First-principles data

Task: estimate the PBE+D3(BJ) result for BeZnSeTe in P3m1.
Answer: volume 22 Å³/atom

As measured, BaAu2 (P6/mmm) has a = 4.804, c = 4.119 Å.
Task: estimate the GGA-PBE result for BaAu2 in P6/mmm, no. 191.
Answer: lattice constant a 4.870 Å, lattice constant c 4.248 Å, density 10.11 g/cm³ and mean distance to the nearest neighbour 3.049 Å